Calculated properties

MACE-MPA-0 (machine-learned potential) run on Ge2BiSbTe5 (Cm, #8) finished: atomic volume = 33.2 Å^3/atom
LDA run on Ga4As3P (P-43m) finished: Voigt–Reuss–Hill shear modulus = 48.45 GPa, isotropic Young's modulus in the Voigt–Reuss–Hill (VRH) scheme = 120.2 GPa, mixing enthalpy with respect to F-43m GaAs and F-43m GaP = 6.158 meV per atom, Poisson's ratio (Voigt–Reuss–Hill average) = 0.241, calculated Vickers hardness (empirical relation) = 7.316 GPa, polycrystalline longitudinal sound velocity = 5.251 km s⁻¹
GGA-PBEsol run on La3Mg (Pm-3m), (111) surface, 14.5 Å film (remark: doubtful) finished: mean density of states in a window of roughly ±0.2 eV centred on EF = 1.397 states/eV per atom
r²SCAN run on Ge3C (C2/m, #12), antimony atom occupying a germanium lattice site (Sb_Ge) (4-fold site), dopant: Sb, 8.33% finished: mean density of states in a window of roughly ±0.4 eV centred on EF = 0.137 states/eV per atom
r2SCANh run on BiSb3Se2Te4 (Cm, #8) finished: calculated widest DOS gap near the Fermi level EF = 0.531 eV, calculated HOMO-LUMO energy gap ΔEHL = 0.531 eV
HSE run on Pb3Sn2S5 (C2/m, #12) finished: calculated Eg^dir = 0.461 eV
HSE06@PBE run on C-type Lu2Si2O7, neutral oxygen self-interstitial (O_i), periodic cell with 33 atoms finished: calculated widest DOS gap near the Fermi level EF = 6.504 eV, calculated HOMO-LUMO energy gap ΔEHL = 6.504 eV [experimental value: undoped Lu2Si2O7 (C2/m): optical gap 7.15 eV (10 K, exciton peak in synchrotron VUV luminescence excitation)]
GGA-PBE run on beta-Si3N4, sulfur atom occupying a nitrogen lattice site (S_N) (site 2 of 2), sublattice concentration 1/24 finished: calculated widest DOS gap near the Fermi level EF = 3.375 eV, calculated HOMO-LUMO energy gap ΔEHL = 0.000 eV [experimental value: undoped Si3N4 (amorphous): band gap 5.0 eV (stoichiometric)]